Computed values

beta′-lithium nickel phosphate; r²SCAN+U; bulk modulus: 134 GPa; vs measured: LiNiPO4 (Pnma): bulk modulus 94 GPa (powder, synchrotron XRD in a diamond anvil cell to 39.7 GPa)